Calculated properties

Compound & Space group & Case & Theory & Result & experiment \\
\hline
white tin (tin) & - & +2.4% biaxial strain in the (001) plane & PET-OMAD-S (machine-learned potential) & energy relative to the unstrained structure 9.631 meV atom⁻¹; mean in-plane stress (negative in compression) 2.335 GPa & - \\
zinc-blende SiGe & F-43m & -0.5% biaxial strain in the (001) plane & HSE06 & computed min. direct gap 2.687 eV & - \\
AuInSn & P4/nmm, No. 129 & - & SevenNet-0 (machine-learned potential) & ΔH$_f$ -0.22 eV atom⁻¹ & - \\
rutile GeO2 & P42/mnm & +3% biaxial strain in the (100) plane & PBEsol & lattice constant c 2.972 angstrom; ρ$_{calc}$ 5.975 g cm⁻³; mean nearest-neighbour (NN) spacing 1.917 angstrom; shortest O–neighbor distance in the first coordination shell 1.917 angstrom; maximum first-shell O–neighbour separation r$_{max}$ 1.922 angstrom; out-of-plane strain normal to (100) -3.218 % & unstrained GeO2 (rutile, P42/mnm): a = 4.39, c = 2.86 Å; unstrained GeO2 (tetragonal, P42/mnm): density = 6.24 g/cm³ \\
w-boron nitride & - & at 6 GPa & WC & computed min. direct gap 8.324 eV & BN (hexagonal (h-BN), P63/mmc): smallest direct gap = 6.4 eV (film, 300 K, photocurrent spectroscopy) \\
α-beryllium sulfate & - & +2.4% biaxial strain in the (001) plane, other dimensions held & LDA & energy relative to the unstrained structure 1.227 meV atom⁻¹; mean in-plane stress (negative in compression) 1.314 GPa & - \\
Zr$_2$N$_2$S & P$\bar{3}$m1, No. 164 & - & PBE & direction-averaged hole mass m$_h$ (harmonic mean) 0.419 m₀ & - \\
SbAl$_3$As$_4$ & P$\bar{4}$3m, No. 215 & - & r²SCAN & computed energy gap 0.00 eV & - \\